First-principles data

compound & symmetry & theory & remark & result & observed \\
\hline
Pb$_{3}$EuS$_{4}$ & Cmmm, #65 & r2SCAN+rVV10 & the magnetic order is undecided & magnetic moment 0.87 Bohr magnetons per atom & - \\
Ba3Sr2Fe3O12 & R3m & the learned potential PET-OMATPES, at its own relaxed structure and not DFT's & - & volume V after geometry optimisation with a machine-learned force field 14.04 Å³/atom; E$_{f}$ (MLIP energies, MLIP-relaxed geometries) -2.342 eV/atom; ΔE$_{MLIP}$ vs. competing phases (all phases MLIP-relaxed) -10 meV atom⁻¹ & - \\
TiF2 & Fm-3m & r²SCAN & - & heat of formation -3.21 eV/atom & - \\
Fe$_{5}$NiAs$_{6}$ & C2/m, #12 & r²SCAN & - & cell volume per atom 14.5 Å³/atom & - \\
FeBr2 & Pnma & r2SCAN+U+rVV10 & - & magnetic moment 0.00 Bohr magnetons per atom & FeBr2 (P-3m1): saturation moment per atom = 1.416 μB (in a saturating field, 4.2 K, magnetization above the metamagnetic transition at 3.15 T) \\
RhUTe & I4/mmm, #139 & GGA-PBE & - & theoretical density 11.17 g/cm^3; signed distance to the hull of all other phases (positive above) 187 meV atom⁻¹; cohesive energy of the solid 5.27 eV/atom; total DOS at the Fermi energy 1.90 per eV per atom & - \\
calcium sulphate & I4$_{1}$/amd, #141 & HSE & - & cell volume per atom 12.6 Å³/atom & CaSO4 (Cmcm): volume = 12.71 Å³/atom (diffraction) \\
Ag$_{2}$YBiS$_{4}$ & R$\bar{3}$m, #166 & HSE & - & calculated E$_{g}$^dir 2.04 eV & - \\
ThHf$_{2}$Te$_{6}$ & R$\bar{3}$, #148 & r2SCAN+rVV10 & - & heat of formation -1.08 eV/atom & - \\
CaCo$_{4}$O$_{5}$ & I$\bar{4}$, #82 & r2SCAN+U & - & theoretical density 4.62 g/cm^3; signed distance to the hull of all other phases (positive above) 61 meV atom⁻¹ & - \\
RbFeO2 & I-42d & r²SCAN & - & largest atomic magnetic moment 3.49 μB; spontaneous magnetization 0.00 T; lowest energy among non-FM spin configurations, referenced to FM -464.5 meV per magnetic atom & RbFeO2 (Pbca): ordered moment = 3.925 μB (for Fe, neutron powder diffraction) \\
La$_{2}$Al$_{3}$I$_{12}$Br$_{3}$ & R32, #155 & r²SCAN & - & heat of formation -1.27 eV/atom & - \\